Calculated properties

ErBi₂O₄Cl in P4/mmm by HSE06 => largest spin moment on one atom 2.970 μB
Na₅CoSO₂ in P4/mmm, (001) plane strained biaxially by -1% by PBE0 => largest spin moment on one atom 1.942 μB
tetragonal Tl-2201 by LDA => largest spin moment on one atom 0.000 μB
cadmium chromium sulfide thiospinel by HSE06 => largest spin moment on one atom 2.876 μB [experiment: ordered moment 3 μB (normal cubic spinel, single crystal, for Cr, 2 K, SQUID magnetometry)]
rutile-type iron(II) fluoride by PBEsol => largest spin moment on one atom 3.487 μB [experiment: ordered moment 4 μB (for Fe, 23 K)]
CrMoN₂ in P-3m1, ordered P-3m1 structure with 62% unlike-atom pairs by PBE (remark: doubtful) => largest spin moment on one atom 0.647 μB
La₂CoZrO₆ in Fm-3m by PBE (remark: not the ground state) => largest spin moment on one atom 2.453 μB
weberite-type Ag₂CoGaF₇ by r2SCAN => largest spin moment on one atom 2.760 μB
KNaFeF₄ in I4mm, +2% axial strain in the [001] direction by LDA => largest spin moment on one atom 3.487 μB
SrFe₂Bi₂ in Pm by PBE => largest spin moment on one atom 2.700 μB
V₂MoReSeS₇, free-standing 2D crystal by PBEsol => largest spin moment on one atom 0.511 μB
Li₄MnCo₃O₈ in R-3m, (0001) plane strained biaxially by -3% by optB88-vdW => largest spin moment on one atom 2.071 μB